Computed values

1. zinc vanadium oxide Zn3V2O8 (space group No. 2): GW (G0W0@r2SCAN) computed energy gap 4.60 eV [measured: Zn3V2O8 (Cmce): band gap = 2.96 eV (powder, UV-vis absorption edge with integrating sphere)]
2. lanthanum yttrium gallium oxide La3Y2Ga3O12 (space group No. 230): DFT-HSE06 computed Eg (direct) 4.79 eV